Calculated properties

Experiment gives SiO2 (P42/mnm) a volume of 7.79 Å³/atom (diffraction). We ran GGA-PBE on stishovite (SiO2) [P42/mnm] and found that its atomic volume is 8.1 Å^3/atom.